DFT results

Al1 Cu1 Y1 (space group P-62m) / r²SCAN (remark: doubtful: the cell's symmetry or starting geometry may have kept it from a lower structure) / length of lattice vector a: 7.154 Å / lattice constant c: 3.861 Å; vs experiment: a = 7.042, c = 4.032 Å (polycrystal, X-ray powder diffraction)
molybdenum phosphide (space group Pnma) / optPBE-vdW / density of states within about 0.4 eV of the Fermi energy: 0.621 states/eV per atom